Simulation summary

According to revPBE+D3, zinc-blende AlSb has a long-wavelength transverse optical (TO) phonon frequency of 324 cm^-1. When it is measured, the zone-centre TO phonon is 39.5 meV (single crystal, 300 K, p-type, infrared reflectivity).

At the r2SCAN0 level, natrotantite (Na2Ta4O11) (r2SCAN-optimized structure) shows a calculated Eg of 6.12 eV. When it is measured, the band gap is 4.1 eV (powder, UV-vis diffuse reflectance).

According to DFT (LDA), antigorite (Mg48Si34O85(OH)62) has an aggregate shear modulus of 43.2 GPa, an orientation-averaged Young's modulus of 109 GPa, an orientation-averaged Poisson's ratio of 0.260, an elastic constant C11 of 121 GPa, an elastic constant C12 of 23.4 GPa and an elastic constant C13 of 24.6 GPa.

According to rVV10, orthorhombic LiBH4 has a cell parameter a of 6.915 Å, a unit-cell parameter b of 4.353 Å and a unit-cell edge length c of 6.606 Å.

At the HSEsol level, BaEr2ZnO5 (#62) (remark: 4f levels left out) shows a calculated Eg of 4.67 eV.

At the r2SCAN0 level, chalcopyrite ZnSiP2 (I-42d) shows a ΔHf of -0.44 eV per atom. In the lab, it shows a formation enthalpy of -123.9 kJ/mol.

According to r2SCAN+D3, demicheleite-(Cl) (BiSCl) has an average volume per atom of 25.8 Å³ per atom. In the lab, it shows a volume of 25.79 Å³/atom (diffraction).

According to DFT-r2SCAN, Cs2AgF4 (#64) has a binding energy per atom relative to free atoms of 3.43 eV per atom.

According to r2SCAN+rVV10, CsCl-type TlI has a cell parameter a of 4.186 Å. Measurements on it find a = 4.198 Å (CsCl type).

According to DFT-r2SCAN, B2 NiGa has an average volume per atom of 12.0 Å³ per atom. In experiments on it, the volume is 12.02 Å³/atom (diffraction).

At the PBE0 level, YAG (Y3Al5O12) shows an ε_inf of 3.29. Experimentally, Y3Al5O12 (Ia-3d) has an electronic permittivity of 3.5 (garnet).

According to revPBE, MoPt (#51) has an average volume per atom of 15.5 Å³ per atom.